DFT results

Q: What does r2SCAN on r2SCAN+rVV10 geometries give for intact adsorbed CF4 on hydroxylated monoclinic HfO₂(1̄11) surface (2.3 terminal OH/nm², 2.3 bridging OH/nm²) (0.76 nm⁻² coverage)?
A: The adsorption-induced vacuum level shift ΔE_vac (relative to the surface without adsorbate) is -0.16 eV.

Task: estimate the r2SCAN+rVV10 result for the Ruddlesden–Popper (RP) compound Sr₄Ti₃O₁₀ ((001) film at -2% biaxial strain, space group Cmce) (remark: not checked against measurements).
Answer: effective CN of Ti atoms 5.9, maximum Ti displacement from the ideal position 0.04 Å and maximum O displacement from the ideal position 0.25 Å

Q: What does PW6B95-D3(BJ)//ωB97X-D3(BJ) give for the gas-phase reaction MoOF4 + Si(OH)(OSiH3)3 → Mo(OSi(OSiH3)3)(OH)F4 (second reactant: a molecular model of a lone silanol; surface modeled: silica) (remark: not checked against measurements)?
A: The ΔH_rxn at 298 K is 2.0 kJ mol⁻¹.

Q: What does RPBE//rev-vdW-DF2 give for Al–Cl bond scission in Al(Me-amd)Cl₂* yielding Al(Me-amd)Cl* + Cl* on the Al/Co termination of CoAl(110) (Me-amd: N,N'-dimethylacetamidinate) (remark: this method puts whole depositions too far uphill)?
A: The energy change of the surface reaction, each species adsorbed on its own is -0.77 eV.

Task: estimate the ωB97X-D3(BJ) result for the gas-phase protolysis BCl3 + HCOOH → BCl2OCHO + HCl.
Answer: length of the newly formed B–O bond in the first product 1.36 Å, Mayer bond order of the new B-O bond in the first product 1.36, partial atomic charge (Hirshfeld) on B in product 1 0.23 e, length of the newly formed H–Cl bond in the second product 1.28 Å and Mayer bond index for the H-Cl bond formed in the second product 0.99

Task: estimate the transition-state theory on optB88-vdW//r2SCAN+rVV10 result for the reaction [C2H3O2]* + Ru(EtCp)(NC4H4) → EtCp* + [C2H3O2]Ru(NC4H4)* (Ru(EtCp)(NC4H4) = (ethylcyclopentadienyl)(pyrrolyl)ruthenium) at a full inhibitor layer of acetic acid (bound by AcOH → C2H3O2* + ½ H2; 7.6 per nm²), less one molecule per cell, on bare Ru(0001) (1.57 nm² cell, gas at 10 Pa) (remark: not checked against measurements; from a constrained structure, not a true saddle; the final products' energy is unknown; with estimated vibrations).
Answer: log10 of the net rate per site in s⁻¹ at 150 °C, for this reaction in the absence of competing ones -51.7, log10 of the net rate per site in s⁻¹ at 250 °C, for this reaction in the absence of competing ones -42.0 and log10 of the net rate per site in s⁻¹ at 350 °C, for this reaction in the absence of competing ones -35.5

Q: What does optB88-vdW//rev-vdW-DF2 give for C2H6 adsorbed on Al-terminated θ-CuAl2(001) (remark: the same calculation in rev-vdW-DF2 missed its lab check on binding energies)?
A: The Gibbs free energy change on adsorption (harmonic) at 200 °C and 10 Pa is 0.67 eV, the Gibbs free energy change on adsorption (harmonic) at 300 °C and 10 Pa is 0.85 eV and the Gibbs free energy change on adsorption (harmonic) at 400 °C and 10 Pa is 1.02 eV.

Q: What does B2GP-PLYP-D3(BJ)//ωB97X-D3(BJ) give for dissociative electron attachment to gas-phase InCl₃(OH₂) producing InCl₃⁻ and H₂O (remark: not checked against measurements)?
A: The 0 K thermochemical limit for the reaction is -1.64 eV.

Q: What does transition-state theory on optB88-vdW//r2SCAN+rVV10 give for the reaction EtSH → SH* + C2H5* (EtSH = ethanethiol) on bare TiN(100) slab (A = 1.16 nm², P = 10 Pa) (remark: r2SCAN+rVV10 missed its lab check on sticking probabilities; a lower path may exist; with estimated vibrations)?
A: The log10 of the rate constant from the adsorbed state in s⁻¹ at 250 °C is 4.5.

Q: What does rev-vdW-DF2 give for a single Ge-for-Co substitution 0.9 Å under the mixed Co–Si termination of CoSi(100) (relaxed Ge position: off-site)?
A: The Ge height above the topmost atoms of the clean surface is 1.03 Å, the Ge offset from the lattice site is 1.90 Å, the minimum Ge–Si interatomic distance is 2.47 Å, the minimum Ge–Co interatomic distance is 2.58 Å, the atoms-in-molecules (AIM) charge of germanium is 0.07 e and the maximum relaxation distance of any host atom is 0.18 Å.

Task: estimate the DFT (r2SCAN) result for an O atom (bonded to 2 Ga and 1 Zn; 2.86 Å from the defect) at an O vacancy (charge 0; the missing O was bonded to 2 Ga and 1 Zn; nearest metals Zn at 1.3 Å, Ga at 1.6 Å, Ga at 1.7 Å, Ga at 3.5 Å and In at 3.8 Å) in low-density a-InGaZnO₄ model with ρ = 4.75 g·cm⁻³ (remark: not checked against measurements; a learned potential made the glass; with the core hole its sign may differ).
Answer: O 1s binding energy shift without final-state effects, relative to the O average in the defect-free film 0.34 eV and initial-state O 1s core-level binding energy shift relative to the same atom in the defect-free structure 0.13 eV

Q: What does hybrid DFT (HSE06) give for tantalum atom replacing tungsten in a free-standing 2H-WS₂ monolayer (remark: such values missed their lab check)?
A: The ε(0/1-) − E_v is 0.63 eV, the E_c − ε(0/1-) is 1.73 eV and the charge-state transition energy E(0/-1) on the absolute vacuum scale is -5.48 eV.

Task: estimate the r2SCAN-D4//PBE0-D3(BJ) result for the gas-phase reaction Ge(NEt2)2 → GeH(NEt2) + EtN=CHMe (remark: not checked against measurements).
Answer: enthalpy of reaction at 298 K 114.7 kJ mol⁻¹

Task: estimate the PBE0-D3(BJ) result for the gas-phase reaction MoCl(NH2)4 → Mo(NH2)4 + Cl.
Answer: r(Mo-Cl), leaving ligand, reactant geometry 2.374 Å, total WMBO to the leaving ligand 0.65, relaxed force constant (1/compliance constant) of the scissile bond 140 N/m, sum of Bader atomic charges over the leaving ligand in the reactant -0.63 e and electronic dissociation energy to unrelaxed fragments 425 kJ mol⁻¹

Q: What does DFT-PBEsol give for the Σ3 (110) twist grain boundary in rock-salt ZrN (remark: not checked against measurements)?
A: The grain boundary energy is 2.624 J/m².

Task: estimate the rev-vdW-DF2 result for the decomposition of surface-bound C₂H₆ to 2 surface-bound CH₃ fragments on the Ir(211) facet (remark: not checked against measurements).
Answer: energy change of the surface reaction, each species adsorbed on its own -0.82 eV

Task: estimate the r2SCAN+rVV10 result for a single Ru adatom on W(110) with Ag in a quarter of its top layer (remark: the added element's arrangement is assumed).
Answer: shortest adatom–W bond length at the saddle point of the hop with the lowest activation energy 2.25 Å, saddle-point height over the outermost atom of the clean surface, lowest-energy hopping path 1.58 Å, Bader charge at the transition state of the lowest-barrier hop -0.23 e and magnitude of the adatom's Hirshfeld spin moment at the transition state of the lowest-barrier hop 1.48 Bohr magnetons

Task: estimate the harmonic transition-state theory on RPBE//rev-vdW-DF2 result for the reaction Mo(N(CH3)2)* → Mo(CH3NCH2)* + H* on Mo/N-terminated β-Mo2N(001) (remark: the barrier may be too low, as DFT didn't follow the whole path).
Answer: log10 of the forward rate coefficient in s⁻¹ at 200 °C 9.7, log10 of the forward rate coefficient in s⁻¹ at 300 °C 10.5, log10 of the forward rate coefficient in s⁻¹ at 400 °C 11.0 and 300 °C reverse rate constant per site at unit coverages, log10(k/s⁻¹) 10.3

Q: What does DD-r2SCAN + one-dimensional multiphonon theory with HSE06 coupling give for Au on Si's site in 4H-SiC (space group P63mc) (on the hexagonal site of Si, net spin 2 μB at charge -1 and 1 μB at charge -2) (remark: from an extrapolated curve; other routes probably dominate; such values missed their lab check badly, and real capture can be far faster)?
A: The σ_n (direct multiphonon, 300 K, q = -1) is 4.9e-22 cm².

Task: estimate the rev-vdW-DF2//r2SCAN+rVV10 result for the reaction AsH3(g) + CH3* → AsH2* + CH4(g) (exchange with a surface group; the molecule's H atom bonds to the surface group's C atom, and the rest of the molecule stays on the surface) at a surface In atom on otherwise pristine InP(001)-2×4 in the mixed-dimer model (adjacent P-H group, surface supercell of 2.77 nm²) (remark: not checked against measurements).
Answer: forward reaction barrier from the adsorbed state 1.26 eV, transition-state energy relative to the separated reactants 1.03 eV, reverse activation energy from the adsorbed products 2.14 eV and ΔE‡_overall, largest rise from any state to a subsequent one, desorption step included 1.26 eV

Task: estimate the PBE0-D3(BJ) on r2SCAN+rVV10 geometries result for one NH3 molecule in a-SiCN:H with 21 at.% H (modeled as Si₄₆N₃₂C₂₆H₂₈) (at the diffusion bottleneck of one model cell, within a ring of 8 silicon, 3 carbon and 5 nitrogen atoms, centred 1.33 Å from the nearest atom of the undistorted glass, with a closest contact of 1.70 Å between H and H) (remark: not checked against measurements; the glass is a bond-switching model; bonds of the glass change; for the intact gas, which may also react with the glass; counted from a lower form of the glass; a lower path may be missing).
Answer: permeation activation energy E_P (maximum along the most favorable pathway through the glass, measured from the free gas) 2.47 eV and percolation barrier for diffusion through the glass, measured from the deepest site 3.64 eV

Q: What does r2SCAN+rVV10//rev-vdW-DF2 give for the decomposition of an adsorbed EtCp ligand to adsorbed cyclo[C(CHCH₃)CHCHCHCH] and adsorbed H on Ni(111) (remark: not checked against measurements)?
A: The energy change of the surface reaction, each species adsorbed on its own is -0.27 eV.

Q: What does ωB97M(2)//PBE0-D3(BJ) give for the gas-phase reaction SbH2(nPr) → SbH3 + propene (remark: not checked against measurements)?
A: The enthalpy of reaction at 298 K is 93.8 kJ mol⁻¹.

Q: What does DFT (r2SCAN) give for wurtzite Al0.67Sc0.33N with Ga on 8.33% of the cation sites (stress-free, one quasi-random Al28Sc16Ga4N48 cell)?
A: The cell parameter a is 3.268 Å and the unit-cell edge c is 5.039 Å.

Q: What does PBE0-D3(BJ) give for the gas-phase reaction WO2Cl2 + NH3 → WO2Cl(NH2) + HCl?
A: The magnitude of the imaginary frequency at the transition state is 491 cm⁻¹, the N-H distance of the breaking bond at the TS is 1.439 Å, the W-Cl distance of the breaking bond at the TS is 3.076 Å, the length of the incipient Cl-H bond at the first-order saddle point is 1.437 Å and the length of the incipient W-N bond at the first-order saddle point is 2.034 Å.

Task: estimate the RPBE on rescaled r2SCAN geometries result for (111) cleavage with Ge replacing Ag atoms at the fracture plane in elemental silver (space group No. 225) (Γ_Ge = 3.42 nm⁻² (1 per 4 primitive 2D cells), cell charge q = 0, cleaved between atomic planes spaced by 2.37 Å) (remark: not checked against measurements).
Answer: change in rigid work of separation per Ge atom relative to the pure crystal -0.20 eV, maximum traction under rigid separation (estimated at the r2SCAN peak-traction opening) 8.11 GPa and relative change in peak traction compared with the pure crystal, estimated at the r2SCAN peak opening -7.0 %

Q: What does DFT (r2SCAN) give for an O atom (neighbours In at 2.06 Å (which has 5 O), In at 2.08 Å (4 O), In at 2.09 Å (5 O)) in a-In-Zn-O (cation ratio In:Zn = 1:2) (defect-free, melt-quenched sample 2) (remark: not checked against measurements; a learned potential made the glass)?
A: The O 1s binding energy shift without final-state effects, relative to the O average in the defect-free film is 0.17 eV.

Q: What does r2SCAN ΔSCF on r2SCAN+rVV10 geometries give for a C atom (bonded to 3 H and C, and to Al of the surface) of intact adsorbed GaEt3 on Al₂O₃(0001) (α phase, clean surface) (0.73 nm⁻² coverage) (remark: not checked against measurements; at best metastable, as a reacted form is lower)?
A: The ΔBE(C 1s) vs. C bonded to 3 H and C in GaEt3(g) is 0.46 eV, the initial-state part of the C 1s shift (relative to C bonded to 3 H and C in gaseous GaEt3) is 1.56 eV and the final-state (screening) part of the C 1s shift (relative to C bonded to 3 H and C in gaseous GaEt3) is -1.10 eV.

Task: estimate the PBEsol ΔSCF on HSE06 geometries result for an O atom (bonded to 1 Si at 1.61 Å and 1 Hf at 1.95 Å with an angle of 145°; 0.7 Å into the amorphous HfO2 from the interface) in a stack of amorphous HfO2 on amorphous SiO2 (model 2) (remark: atoms' shifts narrowly missed their lab check; one small model of the interface).
Answer: O 1s core-electron binding energy shift (ΔCEBE), with the a-HfO₂ interior average set to zero -0.15 eV, O 1s binding energy shift without final-state screening, measured from the average line inside the amorphous HfO₂ -0.79 eV and core-hole screening contribution to the O 1s shift with respect to the average line in the interior of the amorphous HfO₂ 0.64 eV

Measurements on Rh (Fm-3m) find a = 3.803 Å (fcc).
Task: estimate the DFT-PBEsol result for fcc metallic rhodium.
Answer: unit-cell edge length a 3.780 Å

Task: estimate the HISS result for oxygen vacancy near the a-HfO₂/a-In₂O₃ interface (within a-In₂O₃, 6.5 Å beyond interface 1, first shell of 4 In) (remark: one site in one model; one charge is only metastable; the glass itself may hold the carrier; a lower structure may be missing; the same calculation in HSE06 missed its lab check).
Answer: (+2/0) charge transition level above the a-In₂O₃ VBM 3.21 eV

Task: estimate the r2SCAN + Boltzmann transport result for 9R metallic lithium (space group No. 166).
Answer: ρ_ph along the a axis at 295 K 9.33 micro-ohm cm, c-axis phonon-limited resistivity at 295 K 8.80 micro-ohm cm and ρ_ph,avg at 295 K (average over directions) 9.15 micro-ohm cm